Q: What does HSE give for cubic spinel Ge$_3$N$_4$ (under uniaxial strain of -1% in the [001] direction)?
A: The calculated smallest direct gap is 3.428 eV, the energy relative to the unstrained cell is 0.967 meV/atom and the uniaxial stress, positive in tension is -3.151 GPa.

Q: What does r2SCAN-L give for Ga$_2$AlP$_2$As (I$\bar{4}$m2) (-2.25% biaxial strain in (001), no Poisson relaxation)?
A: The calculated smallest direct gap is 1.830 eV.

Q: What does r2SCAN+SOC give for CdGa$_4$P$_4$S (R3m)?
A: The calculated smallest direct gap is 1.884 eV.

Task: estimate the HSE06+D3 result for BeS (P-3m1) (-3% biaxial strain in the (0001) plane).
Answer: calculated smallest direct gap 6.024 eV, energy relative to the unstrained cell 21.07 meV/atom and mean in-plane stress, positive in tension -7.492 GPa

Task: estimate the HSE result for Al$_4$NSb$_3$ (I$\bar{4}$2m) (+4.5% strain along the [110] axis, no transverse cell relaxation).
Answer: calculated smallest direct gap 0.717 eV, energy relative to the unstrained cell 18.79 meV/atom and uniaxial stress, positive in tension 5.636 GPa

Q: What does CAM-B3LYP give for CsAuF$_6$ (R$\bar{3}$m)?
A: The calculated smallest direct gap is 8.088 eV.

Task: estimate the sX-LDA result for r-BN (R3m) (at 4.5 GPa).
Answer: calculated smallest direct gap 5.947 eV
As measured, BN (hexagonal (h-BN), P63/mmc) has a smallest direct gap of 6.45 eV (film, doped, 300 K, photocurrent excitation spectroscopy).

Q: What does r2SCAN+D3(BJ) give for CdMg3S3Se (Pmm2)?
A: The calculated smallest direct gap is 3.036 eV.

Q: What does LDA give for TaPtTl (F$\bar{4}$3m)?
A: The calculated smallest direct gap is 1.048 eV.

Q: What does HISS give for MgCd2Zn2Te5 (I-4m2)?
A: The calculated smallest direct gap is 2.430 eV and the hole mass (harmonic mean over directions) is 0.307 m_e.

Q: What does PBEsol+D3 give for PbLa$_2$SnO$_6$ (R3)?
A: The calculated smallest direct gap is 2.601 eV.

Task: estimate the GGA-PBEsol result for In$_3$Ga$_3$Sb$_2$P$_4$ (Cm) (biaxially strained by -0.8% in the (001) plane) (remark: doubtful: the gap is so narrow that the bands may be crossed or inverted).
Answer: calculated smallest direct gap 0.021 eV